FeB-type MnB; LDA (VWN); net magnetization 0.87 Bohr magnetons per atom; vs measured: saturation moment per atom = 0.915 μB (orthorhombic FeB-type, ceramic, 5 K, SQUID magnetic hysteresis)
CF<sub>4</sub> [C2/c]; r2SCAN+D3(BJ) (remark: without LO-TO splitting); highest optical phonon frequency at Γ 1290 cm^-1
L12 TiPd<sub>3</sub> [Pm-3m], under biaxial strain of +2.4% in the (111) plane; r2SCAN meta-GGA; lattice constant a 3.935 Å; density 10.01 g/cm^3; average nearest-neighbour interatomic distance 2.746 Å; shortest Pd–X distance (X in the first shell) 2.746 Å; distance from Pd to its farthest first-shell neighbor 2.819 Å; ε<sub>zz</sub> (z normal to the (111) plane) -1.590 %; vs measured: unstrained TiPd3 (Pm-3m): a = 3.82 Å (diffraction)
V<sub>4</sub>Co<sub>5</sub>P<sub>5</sub> [I-4]; r2SCAN meta-GGA; density 5.918 g/cm^3; average nearest-neighbour interatomic distance 2.251 Å; lattice constant a 8.319 Å; c 5.298 Å; average distance from the P site to its first coordination shell 2.471 Å
Mo<sub>2</sub>SnSe<sub>6</sub> [Cm], under biaxial strain of -2.4% in the (001) plane; rev-vdW-DF2; DOS near E<sub>F</sub> (about ±0.2 eV) 0.333 states/eV per atom; strain energy 7.884 meV atom⁻¹; average of the two in-plane principal stresses (tension taken as positive) -2.257 GPa
ScPt<sub>2</sub>Cd [P4/mmm], pressure: 20 GPa; SCAN; DOS near E<sub>F</sub> (about ±0.2 eV) 0.225 states/eV per atom; average Fermi velocity 9.114 10⁵ m/s
Pd3Al [Pm-3m]; GGA-PBEsol; K<sub>0</sub> 192 GPa
FeCo<sub>2</sub>Pb [Fm-3m], lattice parameters set to FeCo<sub>2</sub>Ga values; r2SCAN meta-GGA; net magnetization 1.46 Bohr magnetons per atom